Calculated properties

* (100)-oriented OSc<sub>2</sub>Sn<sub>2</sub>Ti<sub>2</sub> surface (space group I4/mmm), 4.1 Å film: r2SCAN calculated band gap 0.00 eV
* (100)-oriented AuBaSn<sub>3</sub> surface (space group I4mm), 5.0 Å film: HSE12+SOC calculated band gap 0.00 eV
* (11-20)-oriented ordered InAs<sub>0.2</sub>Sb<sub>0.8</sub> surface (space group R-3m), 4.2 Å film: HSE06 calculated band gap 0.00 eV
* (110)-oriented MgMoZr<sub>2</sub> surface (space group P4/mmm), 7.2 Å film: LDA calculated band gap 0.00 eV
* (100)-oriented CaGa<sub>2</sub>Ni<sub>2</sub> surface (space group P4/nmm), 4.1 Å film: HISS calculated band gap 0.00 eV
* (10-11)-oriented Ge<sub>4</sub>PdPt<sub>2</sub> surface (space group R-3m), 10.2 Å film: HISS calculated band gap 0.00 eV
* (100)-oriented LuPb<sub>2</sub> surface (space group I4/mmm), 5.8 Å film: HISS calculated band gap 0.00 eV
* Ga3NPSb (space group P3m1), (11-20) surface, 3.7 Å film: HSE06 calculated band gap 2.50 eV
* BaLaVO4 (space group Cmcm): HSE06 (remark: doubtful) calculated band gap 0.81 eV
* (100)-oriented Ba<sub>2</sub>Bi surface (space group I4/mmm), 7.8 Å film: PBEsol calculated band gap 0.00 eV
* FeOCl-type zirconium nitride chloride, 2D form, 3 layers: HSE06+D3(BJ) calculated band gap 2.91 eV; vs measured: bulk ZrNCl (R-3m): band gap 3.0 eV
* (10-10)-oriented delafossite silver indium oxide surface (space group R-3m), 5.7 Å film: WC calculated band gap 0.00 eV; vs measured: bulk AgInO2 (3-layer polytype, R-3m): band gap 2.05 eV (powder, diffuse reflectance)
* Pt3In2Sb (space group Cmcm): HSE06 calculated band gap 0.00 eV
* MgAc2O4 (space group I4/mmm), (100) surface, 9.8 Å film: SOGGA calculated band gap 2.03 eV
* CaFeO2Cl (space group C2/m): HSE03 (remark: not the ground state) calculated band gap 2.59 eV
* AuCa<sub>2</sub>ClO<sub>2</sub> (space group R-3m): HISS calculated band gap 4.30 eV
* (100)-oriented BCCoZr surface (space group P4/nmm), 6.7 Å film: HSE06 calculated band gap 0.00 eV
* Hg<sub>2</sub>PoTe (space group P4/mmm): HISS calculated band gap 0.00 eV
* (010)-oriented ordered Ga<sub>0.2</sub>Al<sub>0.8</sub>As<sub>0.4</sub>Sb<sub>0.6</sub> surface (space group Cm), 8.4 Å film: HSE06 calculated band gap 1.47 eV
* (001)-oriented KLiO surface (space group Cmce), 9.6 Å film: HSE06 calculated band gap 3.19 eV
* K3NbO2S2 (space group Fmm2), (110) surface, 17.2 Å film: HISS calculated band gap 4.26 eV
* (110)-oriented Fe<sub>7</sub>Ga<sub>3</sub> surface (space group C2/m), 10.5 Å film: HSE06 calculated band gap 0.00 eV
* epsilon-Cu3Sn (space group Pmmn): HSE06 calculated band gap 0.00 eV; vs measured: Cu3Sn (phase not stated): band gap 0 eV (a metal, no gap)
* Ba<sub>3</sub>O<sub>5</sub>Pb (space group P-43m): rev-vdW-DF2 calculated band gap 0.71 eV